crystal & symmetry & system & functional & remark & result & experimental value \\
\hline
Ca3Cu2Zn2P4 & P-3m1 & -3% uniaxial strain along [0001] & PBEsol & without LO-TO splitting & highest zone-center phonon frequency 320 cm⁻¹ & - \\
ordered Mg$_{0.75}$Zn$_{0.25}$O & Pmmm & at 4 gigapascals & PET-MAD-S 1.6 (machine-learned potential) & - & mean lattice thermal conductivity at 300 K 21.98 W/(m K); mean lattice thermal conductivity at 300 K with a single isotope of each element 22.96 W/(m K) & - \\
strontium hafnium oxide (SrHfO$_{3}$) & Cmcm & +3% (010) biaxial strain, out-of-plane dimension fixed & DD-r2SCANH & - & calculated smallest direct gap 6.473 eV & SrHfO3 (Pnma): band gap 6.1 eV (film, spectroscopic ellipsometry) \\
TiNbV4 & F-43m & - & HSE06 & - & density of states within about 0.2 eV of the Fermi level 1.648 states/eV per atom & - \\